Calculated properties

When NaAgLiSb (space group P63mc) is calculated with r2SCAN, the frequency of the lowest Γ-point optical mode (negative values denote imaginary frequencies) is 34.92 cm-1.
When Sc4TiVNi6 (space group C2/m) (under 15 GPa pressure) is calculated with PBEsol, the frequency of the lowest Γ-point optical mode (negative values denote imaginary frequencies) is 38.99 cm-1.
We ran r2SCAN on thallium bismuth telluride (space group R3m) and found that its frequency of the lowest Γ-point optical mode (negative values denote imaginary frequencies) is 36.86 cm-1.
When SrGa3Al4 (space group P4/mmm) is calculated with PBEsol, the frequency of the lowest Γ-point optical mode (negative values denote imaginary frequencies) is 59.89 cm-1, the basal-plane resistivity due to electron-phonon scattering at room temperature is 13.40 μΩ-cm, the e-ph resistivity at room temperature (I ∥ c) is 62.34 μΩ-cm, the total EPC strength λ is 0.342 and the electronic MFP λ_e (T = 300 K) is 11.92 nm.
When KScO2 (space group R3m) is calculated with r2SCAN, the frequency of the lowest Γ-point optical mode (negative values denote imaginary frequencies) is 114.2 cm-1, the mean κ_lat (T = 300 K) is 10.58 W/m·K, the κ_L perpendicular to c at room temperature is 12.58 W/m·K, the c-axis phonon thermal conductivity κ_ph at room temperature is 6.577 W/m·K and the average κ_L at room temperature (isotopically pure) is 10.66 W/m·K.
We ran PBEsol on magnesium tantalate (space group Imm2) and found that its frequency of the lowest Γ-point optical mode (negative values denote imaginary frequencies) is 91.81 cm-1, its average high-frequency dielectric constant is 5.270 and its polarization-averaged long-wavelength refractive index is 2.296. In experiments on MgTa2O6 (P42/mnm), the refractive index is 2.07 (in the basal plane, direct focusing in a polarizing microscope).
We ran PBEsol on MoPt3 (space group Pmmn) (-0.8% biaxial strain in the (100) plane) and found that its frequency of the lowest Γ-point optical mode (negative values denote imaginary frequencies) is 92.81 cm-1.
When Pb4CdSTe4 (space group R-3m) (+1% uniaxial strain parallel to [1-100]) is calculated with MACE-MPA-0 (machine-learned potential), the frequency of the lowest Γ-point optical mode (negative values denote imaginary frequencies) is 18.54 cm-1.
When Tl2Ga2AlSb5 (space group R3m) is calculated with PET-OMAD-S (machine-learned potential), the frequency of the lowest Γ-point optical mode (negative values denote imaginary frequencies) is 18.98 cm-1.
When HfZrNiS4 (space group Cm) (biaxially strained by +1% in the (001) plane) is calculated with PBEsol, the frequency of the lowest Γ-point optical mode (negative values denote imaginary frequencies) is 99.23 cm-1.
We ran MACE-MPA-0 (machine-learned potential) on YAl2Ga2 (space group I4/mmm) and found that its frequency of the lowest Γ-point optical mode (negative values denote imaginary frequencies) is 27.04 cm-1.
When CdHg4STe4 (space group Imm2) (keeping the MgHg4STe4 lattice) is calculated with PET-MAD-S 1.6 (machine-learned potential), the frequency of the lowest Γ-point optical mode (negative values denote imaginary frequencies) is 16.50 cm-1.
When ZrSSe (space group P21/m) (biaxially strained by -1.5% in the (100) plane) is calculated with PET-OMAD-S+D3(BJ) (machine-learned potential), the frequency of the lowest Γ-point optical mode (negative values denote imaginary frequencies) is 82.32 cm-1.
We ran HSE06 on Rb2CdF2I2 (space group I4/mmm) and found that its frequency of the lowest Γ-point optical mode (negative values denote imaginary frequencies) is 35.65 cm-1.
We ran rVV10 on PtP2O2 (space group R-3m) (at 3 GPa) and found that its frequency of the lowest Γ-point optical mode (negative values denote imaginary frequencies) is 30.54 cm-1.
We ran PBEsol on Mg4STe3 (space group Cm) (-1% biaxial strain in the (001) plane) and found that its frequency of the lowest Γ-point optical mode (negative values denote imaginary frequencies) is 37.32 cm-1, its average high-frequency dielectric constant is 5.404 and its polarization-averaged long-wavelength refractive index is 2.325.